Calculated properties

2H-SiC in P63mc, +2% biaxial strain in the (0001) plane, other dimensions held by PBE => calculated smallest direct gap 3.714 eV; vs observed: unstrained SiC (3C, F-43m): smallest direct gap = 6.0 eV (298 K)
zinc-blende Sn<sub>0.5</sub>Si<sub>0.5</sub>, (111) plane strained biaxially by -4.5%, remaining dimensions unchanged by MS2 => calculated smallest direct gap 1.524 eV
M'-O<sub>4</sub>TaY, -0.75% (001) biaxial strain by HSE06@PBE => calculated smallest direct gap 6.389 eV; vs observed: unstrained O4TaY (C2/c): band gap = 5.0 eV (transmittance)
Ba<sub>2</sub>HfO<sub>4</sub> in I4/mmm, No. 139, uniaxial [001] strain of -2% by HSE06@PBE => calculated smallest direct gap 5.266 eV
O<sub>8</sub>Sn<sub>7</sub>Zn in Cm, No. 8, uniaxial [100] strain of +2% by HSE06@PBE => calculated smallest direct gap 1.317 eV
LiBiHfTiO6 in F-43m, at 6 GPa by PBEsol => calculated smallest direct gap 1.457 eV
O<sub>2</sub>Sc<sub>2</sub>Se in I4/mmm, No. 139, under 10 GPa pressure by PBE => calculated smallest direct gap 2.080 eV
N<sub>8</sub>Si<sub>3</sub>Zr<sub>3</sub> in R3, No. 146, uniaxial [0001] strain of +1% by PBE0@PBE => calculated smallest direct gap 4.466 eV
cubic perovskite Cl<sub>3</sub>KPb by LDA => calculated smallest direct gap 1.871 eV
O<sub>8</sub>SiSn<sub>2</sub>W in R3m, No. 160 by HSE06 => calculated smallest direct gap 3.426 eV
AlGe<sub>2</sub>O<sub>6</sub>Ta in Fm-3m, No. 225 by HSE06@PBE => calculated smallest direct gap 3.204 eV
GeN<sub>4</sub>Si<sub>2</sub> in Pm, No. 6 by PBEsol0 => calculated smallest direct gap 5.817 eV
ordered Ga<sub>0.5</sub>Al<sub>0.5</sub>Sb<sub>0.25</sub>As<sub>0.75</sub> in Fmm2, No. 42, under 2 GPa pressure by GLLB-SC => calculated smallest direct gap 1.424 eV
Al<sub>2</sub>Cd<sub>2</sub>O<sub>5</sub> in P-3m1, No. 164, under 4 GPa pressure by vdW-DF2 => calculated smallest direct gap 1.218 eV
O<sub>6</sub>SnSr<sub>2</sub>Ti in P4/mmm, No. 123 by HSE06 => calculated smallest direct gap 3.791 eV
Ba<sub>2</sub>O<sub>6</sub>PbZr in P4/mmm, No. 123, [001] axis strained by +3%, remaining dimensions unchanged by PBE0@PBE => calculated smallest direct gap 2.463 eV